DFT results

AuV8 (space group I4/mmm, #139), uniaxial strain ε = +1% along [001] by r²SCAN -> average DOS within approximately ±0.2 eV of the Fermi level 0.954 states/eV per atom, E(ε) − E(0) 0.730 meV atom⁻¹, tension-positive uniaxial stress 1.810 GPa
GaRu8 (space group I4/mmm, #139), lattice parameters set to Cu8Ga values by r²SCAN -> average DOS within approximately ±0.2 eV of the Fermi level 0.669 states/eV per atom, Hill shear modulus 254.5 GPa, modulus of elasticity (Hill average) 664.9 GPa, elastic stiffness constant C11 965.4 GPa, elastic stiffness constant C12 328.7 GPa, elastic stiffness constant C13 437.6 GPa
ZrPd2Sb (space group P63/mmc) by PET-OMat-S (machine-learned potential) (remark: without LO-TO splitting) -> highest Γ-point phonon frequency 182 1/cm
Cd7SSe4Te2 (space group R-3m, #166) by MACE-MPA-0 (machine-learned potential) (remark: without LO-TO splitting) -> highest Γ-point phonon frequency 201 1/cm
C9H10N2 (space group P2_1, #4) by GLLB-SC -> CBM effective mass 1.63 m₀
Bi2O3 (space group P31c, #159) by HSE -> calculated minimum direct band gap 2.451 eV [experimental value: Bi2O3 (β, tetragonal, P-421c): band gap = 2.58 eV]
LiCo2Zr2 (space group Immm, #71), uniaxial strain ε = -3% along [010] by optB86b-vdW -> reflectance (589 nm) 55.46 %, real part of the complex refractive index at 589 nm 3.537, Im(ñ) at 589 nm 3.344, real part of the complex refractive index at 193 nm 0.696, Im(ñ) at 193 nm 2.199
Sc2AsTe (space group R-3m, #166) by CHGNet 0.3.0 (machine-learned potential) -> volume per atom 23.2 A^3/atom
In2Ge2O7 (space group C2/m, #12), at 9 gigapascals by mTASK -> hole effective mass (harmonic mean over directions) 1.776 m₀
HgMg3N2O (space group P4/mmm, #123) by r²SCAN -> volume per atom 11.8 A^3/atom
Ga2Te3 (space group I41md) by SevenNet-l3i5 (machine-learned potential) -> formation energy -0.31 eV atom⁻¹ [experimental value: Ga2Te3 (α, F-43m): formation enthalpy = -239 kJ/mol]
HfPo (space group P63/mmc) by r2SCAN+SOC -> volume per atom 25.8 A^3/atom [experimental value: volume = 23.95 Å³/atom (diffraction)]
CuNi3Co4 (space group P2/m, #10), uniaxial strain ε = -2% along [010] by GGA-PBEsol -> longest Ni–X distance (X = first-shell neighbor) 2.495 Å, mean strain normal to the load axis 0.542 %
Ca4N2Se (space group Cmcm, #63) by vdW-DF2 -> calculated minimum direct band gap 1.121 eV
Sn4Ag3ZnBa2 (space group P-4m2, #115), lattice parameters set to Ba2MgAg3Sn4 values by optB88-vdW -> average DOS within approximately ±0.2 eV of the Fermi level 0.437 states/eV per atom
HfO3 (space group Cmcm, #63), (010) biaxial strain, ε = +1% by r2SCAN+D3(BJ) -> cell parameter a 4.035 Å, b lattice parameter 14.28 Å, cell parameter along the c axis 3.240 Å, density ρ 8.062 g/cm³, mean NN distance 1.827 Å, smallest first-neighbour distance of oxygen 1.504 Å
ThK4Se4 (space group C2/m, #12) by HSE03 -> calculated energy band gap 2.52 eV
WSBr4 (space group P-1, #2), at 0.5 gigapascals by HSE06+D3 -> volume per atom 30.4 A^3/atom [experimental value: WSBr4 (P21/c) at ambient pressure: volume = 29.21 Å³/atom (diffraction)]
Nb5Se3S (space group Cm, #8) by r²SCAN -> avg. 1NN shell distance (Nb site) 2.738 Å
Sr2AgO2I (space group R-3m) by HSE06+BSE -> electron–hole binding energy of the lowest direct excitonic state 0.792 eV, lowest bright exciton energy 3.314 eV, reflectance (589 nm) 14.59 %, real part of the complex refractive index at 589 nm 2.236
NiFe2Mn (space group P4/mmm, #123), (001) biaxial strain, ε = +0.8% by MACE-MPA-0 (machine-learned potential) -> E(ε) − E(0) 1.210 meV atom⁻¹, average in-plane normal stress (+ tensile, − compressive) 2.137 GPa
WAlInO6 (space group P-31c, #163) by HSE12 -> calculated minimum direct band gap 4.771 eV
Co2PtAl5 (space group I4/mmm, #139) by EAM (force field) (remark: doubtful: it relaxed to a cell whose proportions differ from the given one's by over 8%) -> K_0 139 GPa
BaIn4GeSi2 (space group P4/mmm) by BEEF-vdW -> formation energy -0.02 eV atom⁻¹
Ni12Pt3Mn (space group P4/mmm, #123) by GGA-PBEsol -> volume per atom 11.5 A^3/atom
In2Ga2AsSb3 (space group R-3m) by GGA-PBEsol -> elastic stiffness constant C44 34.91 GPa, ν_H 0.338, polycrystalline longitudinal elastic wave velocity v_l 3.651 km/s, polycrystalline shear wave velocity 1.809 km/s, θ_D from the mean sound velocity 209.3 K
Sn3Np (space group Pm-3m, #221) by PET-OMat-S (machine-learned potential) -> volume per atom 25.3 A^3/atom [experimental value: volume = 24.77 Å³/atom (diffraction)]
Ni3RuY4 (space group I4/mmm, #139), I4/mmm configuration, 50% heteroatomic pairs by GGA-PBEsol -> polycrystalline longitudinal elastic wave velocity v_l 4.665 km/s, polycrystalline shear wave velocity 2.359 km/s, θ_D from the mean sound velocity 297.0 K
NiTa2TiSi4 (space group Pmm2, #25), at 3 gigapascals by HSE -> average DOS within approximately ±0.2 eV of the Fermi level 0.452 states/eV per atom
Ni2Pt2CoMn (space group P2/m, #10) by PET-OMat-S (machine-learned potential) -> Hill shear modulus 82.93 GPa, modulus of elasticity (Hill average) 217.3 GPa, ν_H 0.310, polycrystalline longitudinal elastic wave velocity v_l 4.765 km/s, polycrystalline shear wave velocity 2.499 km/s, θ_D from the mean sound velocity 354.3 K
K2H2Te (space group C2/c, #15) by GGA-PBEsol -> formation energy -0.61 eV atom⁻¹
HfAg3 (space group P4/nmm) by LAK (remark: doubtful: it includes the strain energy of another functional's geometry) -> formation energy 0.05 eV atom⁻¹